Formula & Symmetry & Theory & Result & experimental value \\
\hline
orthorhombic lanthanum orthochromite & - & r2SCAN+U & formation energy per atom -3.2 eV/atom & formation enthalpy -1536 kJ/mol (298.15 K, from solid-state cell emf measured at 875-1175 K) \\
BiAgCs$_2$I$_6$ & Fm$\bar{3}$m, cubic & r2SCAN meta-GGA & density 4.98 g/cm3; energy relative to the most stable decomposition products 19 meV atom⁻¹; E$_{coh}$ 2.42 eV/atom & - \\
CuRbCl$_2$ & C2/c, monoclinic & HSE06 hybrid DFT & theoretical bandgap 3.8 eV & - \\
BiBr$_3$ & C2/m, monoclinic & r2SCAN+D4 & magnetization M 0.0 Bohr magnetons per atom & - \\
ThCoNi4 & R-3m & r2SCAN meta-GGA & formation energy per atom -0.3 eV/atom & - \\
Cr$_2$MoSi$_6$ & C222, orthorhombic & r2SCAN meta-GGA & formation energy per atom -0.3 eV/atom & - \\
SnHPO$_4$ & P2$_1$/c, monoclinic & r2SCAN+rVV10 & atomic volume 13 Å3/atom & volume 12.88 Å³/atom (diffraction) \\
AlCoO$_3$ & R3c, rhombohedral & r2SCAN meta-GGA & rigidity modulus 165.6 GPa & - \\